Simulation summary

Calculations on Zr<sub>10</sub>Ir<sub>9</sub>AuGe<sub>2</sub>Sb<sub>8</sub> (#8) with r2SCAN+rVV10 yield a calculated bandgap of 1.63 eV.

Calculations on Zr<sub>3</sub>Zn (#123) with PBEsol yield a calculated bandgap of 0.00 eV.

Calculations on Ba<sub>4</sub>Ca<sub>2</sub>LaAgHf<sub>8</sub>O<sub>24</sub> (#6) with HSE06 yield a calculated bandgap of 5.31 eV.

With HSE06, we obtain for Ca<sub>2</sub>MgS<sub>3</sub> (#164) a calculated bandgap of 3.56 eV.

With r2SCAN, we obtain for SrTi2SnO6 (R32) a calculated bandgap of 1.45 eV.

Calculations on MoTeSe (P63mc) with r2SCAN+rVV10 yield a calculated bandgap of 0.80 eV.

With r2SCAN, we obtain for ScHf<sub>2</sub>ZrOs<sub>4</sub> (#139) a calculated bandgap of 0.00 eV.

Calculations on Zn(OH)2·H2O (R3) with DD-r2SCANH with spin-orbit coupling yield a calculated bandgap of 8.27 eV.

Calculations on BaPb<sub>3</sub>Dy<sub>2</sub>Ta<sub>2</sub>O<sub>12</sub> (#4) with r2SCAN (remark: 4f levels left out) yield a calculated bandgap of 3.76 eV.

With r2SCAN, we obtain for Ru<sub>4</sub>AlSi<sub>3</sub> (#123) a calculated bandgap of 0.00 eV.

With HSE06, we obtain for Cs<sub>2</sub>TlAs<sub>7</sub> (#19) a calculated bandgap of 1.26 eV.

With HSE06, we obtain for LiInTe2 (Pmc21) a calculated bandgap of 1.81 eV. Experiment gives LiInTe2 (tetragonal, I-42d) a band gap of 1.5 eV (direct).

With HSE06 with spin-orbit coupling, we obtain for TlPbF3 (Pnma) a calculated bandgap of 3.47 eV.

With r2SCAN+rVV10, we obtain for CsSn<sub>2</sub>I<sub>5</sub> (#65) a calculated bandgap of 0.89 eV.

With HSE06, we obtain for BeGa2SnN4 (I-42m) a calculated bandgap of 2.73 eV.

Calculations on rhombohedral caesium germanium iodide (start: r²SCAN) with GW (G0W0 from r2SCAN) yield a calculated bandgap of 1.45 eV. When it is measured, the band gap is 1.74 eV (300 K, band-edge photoluminescence peak).